DFT results

## CaTiO3 (space group Imma)
MACE-MPA-0 (machine-learned potential) results
mean atomic volume: 12 Å³/atom
measured: CaTiO3 (Pnma): volume = 11.18 Å³/atom (diffraction)